DFT results

compound & symmetry & system & functional & remark & result & expt. \\
\hline
monoclinic zirconia & - & - & SCAN & - & calculated band gap 4.14 eV & band gap 5.3 eV \\
MgNa2Se2 & Ibam & uniaxially strained by +2.4% along [001], zero transverse strain & LDA & - & hole mass (harmonic mean over directions) 0.526 m_e; energy relative to the unstrained cell 1.772 meV/atom; uniaxial stress, positive in tension 0.948 GPa & - \\
Cr2YRbO6 & P4/mmm & AFM, alternating (110) planes & GGA-PBE & - & largest spin moment on one atom 1.497 μB; energy relative to the ferromagnetic start -70.46 meV per Cr atom & - \\
NiPdSi2 & Pmm2 & -2.25% uniaxial strain parallel to [001] & GGA-PBEsol & - & lattice constant a 3.201 Å; lattice constant b 3.311 Å; lattice constant c 14.28 Å; density 7.283 g/cm³; mean distance to the nearest neighbour 2.304 Å; shortest distance from Pd to its first shell of neighbours 2.355 Å & - \\
ScCuSTe & Pmm2 & -2% uniaxial strain along [001] & HSE & doubtful: the gap is so narrow that the bands may be crossed or inverted & calculated band gap 0.14 eV & - \\
PbSiCSn & P3m1 & under 0.5 GPa pressure & rev-vdW-DF2 & - & lattice constant a 3.302 Å; lattice constant c 17.63 Å; density 7.301 g/cm³; mean distance to the nearest neighbour 2.382 Å; shortest distance from Si to its first shell of neighbours 1.832 Å; longest distance from Si to its first shell of neighbours 1.990 Å & - \\
FePd3 & Pm-3m & keeping the Ni3Fe lattice & GGA-PBEsol & - & bulk modulus 682 GPa & FePd3 (atomically ordered cubic (Cu3Au type), Pm-3m): bulk modulus 183 GPa (high-pressure powder neutron diffraction) \\
AlB3N4 & Pmm2 & - & rev-vdW-DF2 & - & lattice constant a 2.629 Å; lattice constant b 6.252 Å; lattice constant c 9.384 Å; density 2.486 g/cm³; mean distance to the nearest neighbour 1.481 Å; shortest distance from B to its first shell of neighbours 1.420 Å & - \\
MnMgF4 & Cmmm & +3% uniaxial strain parallel to [010] & HSE & - & net magnetic moment 0.83 μB per atom & - \\
titanium monoboride & Pnma & (001) in-plane biaxial strain of +1%, no out-of-plane cell relaxation & PET-OMat-S (machine-learned potential) & - & energy relative to the unstrained cell 3.274 meV/atom; mean in-plane stress, positive in tension 4.815 GPa & - \\
Ni10ZrBa & P6/mmm & (0001) in-plane biaxial strain of +2% & GGA-PBEsol & - & net magnetic moment 0.27 μB per atom & - \\
ordered ZnS0.25Se0.75 & Pmm2 & - & rev-vdW-DF2 & - & formation energy -0.40 eV per atom & - \\
ordered In0.5Ga0.5Sb0.5As0.5 & R3m & - & r²SCAN & - & density of states within about 0.2 eV of the Fermi level 0.073 states/eV per atom & - \\
ScMn6Sn3Si3 & P-6m2 & -1.2% biaxial strain in the (0001) plane & GGA-PBEsol & - & volume 14.5 Å³ per atom & - \\
wurtzite AlAs & P63mc & - & GGA-PBEsol & - & calculated band gap 1.61 eV & AlAs (F-43m): band gap 2.23 eV \\
PtCoB2 & I-4m2 & +1.5% biaxial strain in the (001) plane & GGA-PBE & - & volume 9.5 Å³ per atom & - \\